DFT results

At the DFT (PBE) level, beta-Ge3N4 (P63/m) shows a volume of 12.7 Å³ per atom. At the PET-OMAD-S (machine-learned potential) level, calcite-type NaNO3 (under biaxial strain of +1.5% in the (0001) plane) shows a volume of 12.7 Å³ per atom. When unstrained NaNO3 (R-3c) is measured, the volume is 12.69 Å³/atom (diffraction). According to PBE+U, MgMnAlO4 (Imma) has a volume of 10.4 Å³ per atom. At the DFT-LDA level, In3GaSbAs3 (Pmm2) (under biaxial strain of -1% in the (001) plane) shows a volume of 27.7 Å³ per atom. According to DFT (PBE), CdAlGaS4 (P2) (ε_[100] = +2%, uniaxial) has a volume of 23.6 Å³ per atom. At the MACE-MPA-0 (machine-learned potential) level, Y2C2N4O (C2/c) shows a volume of 12.6 Å³ per atom. At the EAM (force field) level, Fe3Pt2Co3 (P-4m2) (-1% biaxial strain in the (001) plane) shows a volume of 11.8 Å³ per atom. At the SevenNet-l3i5 (machine-learned potential) level, BaSrCuO3 (C2/m) (ordering with C2/m symmetry, 44% of pairs unlike) shows a volume of 16.3 Å³ per atom.